r2SCAN+U run on Zn2MnNbO6 (space group P1) finished: energy separation to the next valence band of the same spin = 0.59 eV
r2SCAN run on Co₃SiTi₂ (space group P6₃/mmc) finished: single-crystal elastic constant C11 = 406 GPa, single-crystal elastic constant C12 = 117 GPa, single-crystal elastic constant C13 = 127 GPa, single-crystal elastic constant C33 = 378 GPa, single-crystal elastic constant C44 = 59.0 GPa
r2SCAN run on AlBaMg₃ (space group P2₁/m) finished: single-crystal elastic constant C44 = 31.8 GPa, single-crystal elastic constant C55 = 9.7 GPa, single-crystal elastic constant C66 = 23.3 GPa, single-crystal elastic constant C15 = -0.3 GPa, single-crystal elastic constant C25 = -0.5 GPa, single-crystal elastic constant C35 = -8.9 GPa
r2SCAN run on Zr5TaRh6 (space group C2/m) finished: zirconium 4d occupation number per atom = 2.9, band center ε_4d − E_F of occupied Zr states = -2.63 eV, tantalum 5d occupation number per atom = 3.8, band center ε_5d − E_F of occupied Ta states = -3.48 eV, rhodium 4d occupation number per atom = 8.3, band center ε_4d − E_F of occupied Rh states = -3.21 eV
r2SCAN run on CrHf₄Zn₃ (space group P4/mmm) finished: J_s = 0.11 T, P(E_F) = -29 %
r2SCAN run on Cu₈Ga₂Si (space group C2/m) finished: single-crystal elastic constant C11 = 232 GPa, single-crystal elastic constant C12 = 129 GPa, single-crystal elastic constant C13 = 90.6 GPa, single-crystal elastic constant C22 = 191 GPa, single-crystal elastic constant C23 = 127 GPa, single-crystal elastic constant C33 = 240 GPa
r2SCAN run on S₃V₂ (space group P1̄) finished: elastic shear modulus = 53.9 GPa, elastic modulus (E) = 130 GPa, Poisson's ratio = 0.20, D_calc = 3.82 g/cm³, B = 72.5 GPa, Ranganathan–Ostoja-Starzewski anisotropy index = 0.15; vs experiment: S3V2 (monoclinic): density = 4.7 g/cm³
r2SCAN run on LaO₂PrTe (space group I4mm) finished: volume = 22.2 Å³ per atom
r2SCAN run on BEuO₄Sr (space group Pnma) finished: B quadrupolar coupling magnitude = 2.63 MHz, highest NQR transition frequency for B = 1.32 MHz
r2SCAN run on HfPo (space group P6₃/mmc) finished: nearest-neighbour Hf–Po distance = 3.00 Å
r2SCAN run on K2Ga2As2O7 (space group P-3m1) finished: basal-plane hole effective mass = 11 m0, hole mass parallel to the c-axis = 2.0 m0
r2SCAN run on BrCu (space group P6₃/mmc) finished: electron effective mass = 0.20 m0; vs experiment: BrCu (F-43m): electron mass = 0.21 m_e (quoted handbook value)
r2SCAN run on Ni₄Sc₃Sn₂ (space group P3̄m1) finished: Re ε_r at 633 nm wavelength = 3.1, imaginary dielectric function ε_2(633 nm) = 16
r2SCAN+rVV10 run on I₃Rb₂Tl (space group C2/m) finished: calculated E_g (direct) = 3.81 eV, calculated E_gap with SO coupling = 3.42 eV
r2SCAN run on O₇SbY₃ (space group P1̄) finished: linear pressure coefficient of E_g = 31.0 meV/GPa, calculated V(dE_g/dV) = -4.97 eV, calculated logarithmic volume derivative of the minimum direct bandgap = -5.06 eV, B = 160 GPa
r2SCAN run on BBa₃O₇P (space group P6₃mc) finished: B/G ratio = 2.44, longitudinal sound velocity v_L = 4.71 km/s, speed of sound (transverse waves) = 2.43 km/s, mean sound speed = 2.72 km/s, Debye temperature T_D = 320 K, κ_L,min = 0.83 W m⁻¹ K⁻¹
r2SCAN run on Ba2Ru4Ge3As (space group Amm2) finished: Im ε_inter at ħω = 0.5 eV = 21, Im ε_inter at ħω = 0.75 eV = 17, Im ε_inter at ħω = 1 eV = 14, Im ε_inter at ħω = 1.25 eV = 15, Im ε_inter at ħω = 1.5 eV = 16, Im ε_inter at ħω = 2 eV = 12
r2SCAN run on Al₃CaFe₂ (space group Cmcm) finished: (ρλ)_max (worst transport axis) = 54.3 ×10⁻¹⁶ Ω m²
r2SCAN run on PdPt₉Ta₂ (space group P4/mmm) finished: partial DOS of Ta 5d states at E_F per eV and Ta atom = 0.32, partial DOS of Pd 4d states at E_F per eV and Pd atom = 0.87, partial DOS of Pt 5d states at E_F per eV and Pt atom = 0.51
r2SCAN+U run on FeIn3Ti2O10 (space group P21) finished: average Bader volume of Fe = 7.7 Å³, average Bader volume of In = 12.0 Å³, average Bader volume of Ti = 6.8 Å³, average Bader volume of O = 12.5 Å³
HSE06 run on C14H9BrN4O (space group C2/m) finished: calculated E_g (direct) = 3.64 eV, calculated E_gap with SO coupling = 3.64 eV
r2SCAN run on Sc5GaSb2 (space group I4/mcm) finished: D(E_F) with spin-orbit interaction = 0.59 per eV per atom
r2SCAN+U run on CuO₄PtZn (space group Imma) finished: magnetization M = 0.00 μ_B/atom
r2SCAN run on Ag₂Al₇Ca₂Sr (space group R3̄m) finished: partial DOS of Sr 4d states at E_F per eV and Sr atom = 0.41, partial DOS of Ca 3d states at E_F per eV and Ca atom = 0.44, partial DOS of Ag 4d states at E_F per eV and Ag atom = 0.045, partial DOS of Al 3p states at E_F per eV and Al atom = 0.34